First-principles data

| Compound | Space group | Case | Functional | Remark | Result | experimental value |
|---|---|---|---|---|---|---|
| Nb2CN | R-3m, no. 166 | biaxially strained by +1% in the (10-10) plane, cell otherwise fixed | PBEsol | - | theoretical band gap Eg 0.00 eV | - |
| gamma TiAl | - | pressurized to 6 GPa | PBE | - | theoretical band gap Eg 0.00 eV | TiAl (phase not stated) at ambient pressure: band gap 0 eV (metallic, no gap) |
| hcp Ru | P63/mmc | +2% biaxial strain in the (0001) plane | CHGNet 0.3.0 (machine-learned potential) | - | volume per atom 14.2 Å3/atom | unstrained Ru (P63/mmc): volume 13.55 Å³/atom (diffraction) |
| HfZrSiO6 | P3m1, no. 156 | - | PBEsol+U | doubtful | directional harmonic mean hole mass ⟨1/mh*⟩⁻¹ 1.347 m0 | - |
| Fe2Co2PtNi | P4mm, no. 99 | +2.4% (001) biaxial strain | SevenNet-0 (machine-learned potential) | - | strain energy 2.171 meV per atom; average in-plane stress (tensile positive) 1.040 GPa | - |
| Sn2Ge3Si3 | Pm, no. 6 | - | PET-OMAD-S (machine-learned potential) | - | formation energy 0.09 eV/atom | - |
| In2PSb | R-3m | - | MACE-MPA-0 (machine-learned potential) | - | volume per atom 25.0 Å3/atom | - |
| AlIn5PAs5 | Pm, no. 6 | - | r2SCAN | - | theoretical band gap Eg 0.49 eV | - |
| HfZrGe2Se8 | C222 | - | PBEsol | - | volume per atom 27.2 Å3/atom | - |
| NbWGe2Si2 | Cm, no. 8 | +1% (001) biaxial strain | PBEsol | - | density of states within about 0.2 eV of the Fermi energy 0.267 states/eV per atom; strain energy 3.285 meV per atom; average in-plane stress (tensile positive) 3.762 GPa | - |
| GaS | - | ultrathin sheet | PBE | - | EA 3.93 eV | - |
| Cd2SeTe | Cm | -2% biaxial strain in the (001) plane | PBEsol | - | theoretical lowest direct bandgap 0.257 eV | - |
| Hg8STe7 | Pmmm | - | revPBE | - | theoretical band gap Eg 0.00 eV | - |
| Mo2SSe3 | - | ultrathin sheet, uniaxial strain εxx = +3%, x ∥ shortest lattice vector | PBE | - | theoretical lowest direct bandgap 1.496 eV | - |
| LaZnPO | P4/nmm, no. 129 | biaxially strained by +1% in the (100) plane, cell otherwise fixed | HSE06@PBE | - | theoretical band gap Eg 1.46 eV | unstrained LaZnPO (P4/nmm): band gap 1.5 eV (approximate) |
| ScTaFe2 | Fm-3m, no. 225 | with the lattice vectors of TiTaFe2 | r2SCAN | - | bulk modulus 220 GPa | - |
| Cu6PAs | P4/mmm, no. 123 | - | PET-OMAD-S (machine-learned potential) | - | lowest Γ-point phonon frequency excluding acoustic modes (imaginary reported as negative) 83.01 cm⁻¹ | - |
| AgCuIn2 | P4mm | - | rev-vdW-DF2 | - | volume per atom 20.0 Å3/atom | - |
| InGa4AlN6 | P3m1, no. 156 | - | GFN1-xTB (tight binding) | - | volume per atom 13.5 Å3/atom | - |
| TaSi3C4 | P3m1, no. 156 | - | PBEsol | - | density of states within about 0.2 eV of the Fermi energy 0.357 states/eV per atom | - |
| HfSnTe4 | Imma, no. 74 | - | r2SCAN | without LO-TO splitting | highest optical phonon frequency at Γ 169 cm⁻¹ | - |
| LaYO3 | P-3m1 | -1.5% biaxial strain in the (0001) plane | PBE0@PBE | - | theoretical lowest direct bandgap 6.569 eV | - |
| WPCl | P-6m2 | - | r2SCAN | - | density of states within about 0.2 eV of the Fermi energy 0.606 states/eV per atom | - |
| Heusler TiFe2Sn | Fm-3m, no. 225 | -1.6% (001) biaxial strain | AM05 | - | density of states within about 0.2 eV of the Fermi energy 0.267 states/eV per atom; average Fermi velocity 1.607 10⁵ m/s | - |
| KBiHf2O6 | Pmm2, no. 25 | +3% axial strain in the [100] direction | HSE06@PBE | - | theoretical lowest direct bandgap 4.772 eV | - |
| NaMgVO4 | Cmcm, no. 63 | +1% axial strain in the [001] direction | PBEsol | - | strain energy 0.454 meV per atom; σ (uniaxial, tension positive) 1.383 GPa | - |
| elpasolite (K2NaAlF6) | - | +3% (110) biaxial strain | WC | - | theoretical band gap Eg 6.83 eV | - |
| ZrC12 | Fm-3m, no. 225 | - | RPBE | doubtful: it includes the strain energy of another functional's geometry | formation energy 2.10 eV/atom | - |
| PbFCl-type SrFBr | - | uniaxial ε_[110] = -3%, ε⊥ = 0 | PBE | - | strain energy 5.650 meV per atom; σ (uniaxial, tension positive) -2.556 GPa | - |
| SnO2 | P42/mnm, no. 136 | with the lattice vectors of TiO2 | PBEsol | - | mean distance to the closest neighbouring atom 1.951 Å; mean distance between the tin site and the 6 closest atoms 1.958 Å | - |
| Al3Ga3P2As4 | Cm, no. 8 | - | PBEsol | - | mean distance between the aluminum site and the 4 closest atoms 2.425 Å | - |
| B2 ScRu | - | - | WC | without LO-TO splitting | highest optical phonon frequency at Γ 217 cm⁻¹ | - |